Computed values

Calculations on hexagonal PbTe (space group No. 194) (+1% strain applied along the [0001] axis) with HSE yield a mean atomic volume of 35.2 Å3/atom. Experiment gives unstrained PbTe (Fm-3m) a volume of 33.36 Å³/atom (120 K, diffraction).

With r2SCAN+D4, we obtain for triclinic C6H6In2Cl2Se4 (space group No. 2) (at 1 gigapascals) (remark: doubtful) a m_h* (harmonic average over directions) of 3.022 m_e.